intermetallic Mn<sub>6</sub>IrNi (space group P4/mmm, #123) | DFT-PBEsol (remark: doubtful) | mean density of states in a window of roughly ±0.2 eV centred on E<sub>F</sub>: 1.340 states/eV per atom | largest local spin magnetic moment μ<sub>spin</sub>: 0.346 μB
cesium platinum gold hydride Cs<sub>2</sub>PtAuH<sub>6</sub> (space group Fm-3m, #225) | DFT-PBE | formation energy from the elements: -0.17 eV/atom
anatase-type SnO2 (space group I41/amd), -3% biaxial strain in the (100) plane | DFT-PBEsol (remark: without LO-TO splitting) | maximum zone-center phonon frequency (no LO-TO splitting): 822 cm-1; vs experiment: unstrained SnO2 (rutile, P42/mnm): highest zone-centre phonon 776 cm⁻¹ (B2g Raman)
ZrSn2GeSi2N8 (space group Pm), -3% uniaxial strain along [001] | MACE-MPA-0 (machine-learned potential) | cell volume per atom: 14.0 Å3/atom
ordered Mg<sub>0.25</sub>Zn<sub>0.75</sub>O (space group Cm, #8) | DFT-HSE06 (remark: doubtful: it includes the strain energy of another functional's geometry) | total-energy difference E − E(ordered Cc): -0.536 meV atom⁻¹
intermetallic MnCo<sub>4</sub>Ni<sub>3</sub> (space group P-4m2, #115), +1% uniaxial strain along [001] | SevenNet-l3i5 (machine-learned potential) | strain energy per atom: 0.541 meV atom⁻¹ | stress along the uniaxial loading direction (positive for tension): 1.597 GPa
ordered Hf<sub>0.5</sub>Zr<sub>0.5</sub>Se<sub>2</sub> (space group P-3m1, #164), +2% biaxial strain in the (0001) plane | PET-OMAD-S+D3(BJ) (machine-learned potential) | strain energy per atom: 6.780 meV atom⁻¹ | mean in-plane normal stress in the tension-positive convention: 2.381 GPa
C1 N1 Nb2 (space group Pmm2, #25), -2% biaxial strain in the (100) plane | SevenNet-l3i5 (machine-learned potential) | softest optical mode frequency at q = 0 (negative if unstable): 147.9 cm-1
copper manganese oxide CuMnO<sub>2</sub> (space group C2/m, #12) | DFT-r2SCAN (remark: not the ground state) | largest local spin magnetic moment μ<sub>spin</sub>: 3.317 μB; vs experiment: ordered moment 3.03 μB (for Mn, 4 K, neutron powder diffraction)
niobium disulfide, two-dimensional (2D) nanosheet | DFT-PBEsol | E<sub>vac</sub> − E<sub>F</sub>: 6.11 eV
intermetallic Ti<sub>2</sub>Ga (space group P6<sub>3</sub>/mmc, #194) | DFT (LDA) | lattice parameter along the a axis: 4.430 Å | cell parameter along the c axis: 5.309 Å | density ρ: 6.089 g/cc | mean NN distance: 2.590 Å | shortest Ga nearest-neighbour distance: 2.558 Å | first-shell Ga bond distance (max.): 2.882 Å; vs experiment: a = 4.514 Å (B8_2 (Ni2In type))
SnCdO2 (space group P4mm) | PBE+D3(BJ) (remark: doubtful) | cell parameter along the c axis: 4.326 Å
intermetallic Ti<sub>2</sub>CuAl (space group P4/mmm, #123) | EAM (force field) (remark: doubtful: it relaxed to a cell whose proportions differ from the given one's by over 8%) | bulk modulus: 103 GPa
rhombohedral Sb (space group R-3m) | DFT-PBE | cell volume per atom: 31.8 Å3/atom; vs experiment: volume 29.99 Å³/atom (78 K, diffraction)
S1 Te1 W1 (space group R3m, #160) | GW (G₀W₀@PBE) | theoretical bandgap: 0.76 eV
ScNO4 (space group I41/amd) | DFT-PBEsol | static k value: 16.8
AlB2As3 (space group P-6m2), at 4 GPa | DFT-r2SCAN | mean density of states in a window of roughly ±0.4 eV centred on E<sub>F</sub>: 0.245 states/eV per atom
ordered MoS<sub>0.25</sub>Se<sub>0.25</sub>Te<sub>1.5</sub> (space group Pm, #6) | HSEsol | theoretical bandgap: 1.03 eV
intermetallic MnFe<sub>2</sub>Pt<sub>9</sub> (space group P4/mmm, #123) | DFT (LDA) | cell volume per atom: 14.1 Å3/atom
intermetallic PdPtNi<sub>6</sub> (space group P4/mmm, #123) | PET-OMat-S (machine-learned potential) | softest optical mode frequency at q = 0 (negative if unstable): 107.4 cm-1
intermetallic MnFeCo<sub>2</sub>Ni<sub>4</sub> (space group Pmm2, #25), +1% uniaxial strain along [001] | rSCAN | mean density of states in a window of roughly ±0.2 eV centred on E<sub>F</sub>: 0.662 states/eV per atom | degree of spin polarisation around E<sub>F</sub>: -53.74 % | largest local spin magnetic moment μ<sub>spin</sub>: 3.383 μB
tritungsten carbide (space group Pnma, #62) | MACE-MPA-0 (machine-learned potential) | cell volume per atom: 13.1 Å3/atom
S1 Se1 Sn1 (space group Cm, #8), +1.6% biaxial strain in the (001) plane | PBE+D3(BJ) | hole eff. mass (directional harmonic avg.): 0.559 m_e | strain energy per atom: 4.631 meV atom⁻¹ | mean in-plane normal stress in the tension-positive convention: 1.897 GPa
cubic PZO (space group Pm-3m, #221) | SCAN (remark: doubtful: it includes the strain energy of another functional's geometry) | relative energy vs. the I4/m polymorph: -4.59 meV atom⁻¹
Au3Cu4 (space group Imm2), -2% biaxial strain in the (001) plane | PET-OMAD-S (machine-learned potential) | strain energy per atom: 4.116 meV atom⁻¹ | mean in-plane normal stress in the tension-positive convention: -2.366 GPa
tantalum carbide Ta<sub>4</sub>C<sub>5</sub> (space group I4/m, #87), -2% biaxial strain in the (001) plane | DFT (LDA) | mean density of states in a window of roughly ±0.2 eV centred on E<sub>F</sub>: 0.394 states/eV per atom
ordered In<sub>0.5</sub>Ga<sub>0.5</sub>AlO<sub>3</sub> (space group Cm, #8) | DFT-r2SCAN (remark: doubtful: it includes the strain energy of another functional's geometry) | formation energy from the elements: -2.58 eV/atom
Sb2Te3 (space group R-3m), -0.5% biaxial strain in the (0001) plane | PBE+D3(BJ) | strain energy per atom: 0.368 meV atom⁻¹ | mean in-plane normal stress in the tension-positive convention: -0.371 GPa
ordered Sn<sub>0.5</sub>Si<sub>0.5</sub>O<sub>2</sub> (space group Cmmm, #65), on the lattice of SnGeO4 | GLLB-SC | theoretical minimum direct energy gap: 3.397 eV
ordered W<sub>0.5</sub>Mo<sub>0.5</sub>PI (space group Pmc2<sub>1</sub>, #26), -1% uniaxial strain along [001] | r2SCAN+D3(BJ) | lattice parameter along the a axis: 3.447 Å | unit cell dimension b: 12.73 Å | cell parameter along the c axis: 6.119 Å | density ρ: 7.366 g/cc | mean NN distance: 2.522 Å | shortest W nearest-neighbour distance: 2.414 Å
HgCdSeTe (space group R3m) | DFT-PBE | formation energy from the elements: -0.33 eV/atom
intermetallic Mn<sub>2</sub>CoNi (space group Pmmm, #47), -1.5% biaxial strain in the (001) plane | MEAM (force field) | cell volume per atom: 11.4 Å3/atom